Computed values

At the HSE06 hybrid DFT level, the (111) surface of YbAl3 [Pm-3m] (9.7 Å film) shows a computed bandgap energy of 0.00 eV. When bulk YbAl3 (Pm-3m) is measured, the band gap is 0 eV (a metal, no gap). According to r2SCAN meta-GGA, the (10-10) face of gold bismuth antimonide (AuBi<sub>2</sub>Sb) [R-3m] (film thickness 5.0 Å) has a computed bandgap energy of 0.00 eV.